Formula  Symmetry  Case  Theory  Remark  Result  experimental value
Rb2SnTeO6  No. 146  -  GGA-PBEsol  -  formation energy -1.6 eV/atom  -
CdPbSnS3  Pmn21  -  GGA-PBEsol  -  volume 23 Å³/atom  -
BaSnO3  R-3c  on the lattice of PbSnO3  GGA-PBEsol  -  lowest optical phonon at the zone centre (negative if imaginary) -29.20 cm⁻¹; mean electronic relative permittivity 4.744; long-wavelength refractive index (mean over directions) 2.178  BaSnO3 (Pm-3m): refractive index 1.94 (single crystal, at 1000 nm, melt-grown); unstrained BaSnO3 (cubic perovskite, Pm-3m): electronic permittivity 4.3 (single crystal, 300 K, spectroscopic ellipsometry)
MgCd2Zn2O5  No. 160  +1% biaxial strain parallel to (10-10)  HSE06  -  volume 14 Å³/atom  -
RbAlSbH  No. 156  -  r²SCAN  doubtful  hole mass (harmonic mean over directions) 0.263 m_e  -
Pt3S5O  No. 146  -  HSE06+D3(BJ)  doubtful  mean electron effective mass 0.46 m_e  -
AgIn5S4Se4  P-42m  -  r²SCAN  -  lowest optical phonon at the zone centre (negative if imaginary) 34.03 cm⁻¹; mean lattice thermal conductivity at 300 K 2.162 W/(m K); lattice thermal conductivity across the c axis at 300 K 2.675 W/(m K); lattice thermal conductivity along the c axis at 300 K 1.137 W/(m K); mean lattice thermal conductivity at 300 K with a single isotope of each element 2.174 W/(m K)  -
KNa4F5  R-3m  -  HSE06  -  density 2.739 g/cm³; mean distance to the nearest neighbour 2.373 Å; lattice constant a 3.374 Å; lattice constant c 41.70 Å; mean distance from the F site to its 6 nearest neighbours 2.396 Å  -
Fr3LaF6  I4/m  -  GGA-PBEsol  without LO-TO splitting  highest zone-center phonon frequency 432 cm-1  -
Ti2RuRh  No. 225  -  PET-OMAD-S (machine-learned potential)  -  shear modulus (Hill average) 55.78 GPa; Young's modulus (Hill average) 153.1 GPa; elastic constant C11 246.3 GPa; elastic constant C12 175.6 GPa; elastic constant C44 75.74 GPa; Poisson's ratio (Hill average) 0.372  -
V2Fe  No. 70  -  HSE03  -  density of states within about 0.2 eV of the Fermi level 0.538 states/eV per atom  -
cooperite (platinum(II) sulfide)  -  -  GFN1-xTB (tight binding)  doubtful: it relaxed to a cell whose proportions differ from the given one's by over 8%  volume 19 Å³/atom  volume 18.36 Å³/atom (diffraction)
PtNO2F6  No. 65  under 3 GPa  optPBE-vdW  -  volume 12 Å³/atom  -
CsTlTaSI5  No. 44  -  r2SCAN+rVV10+SOC  -  formation energy -1.1 eV/atom  -
InGa2P3  No. 20  -  GFN1-xTB (tight binding)  -  volume 23 Å³/atom  -
Cs3RbNa2As2  No. 156  -  r²SCAN  -  formation energy -0.5 eV/atom  -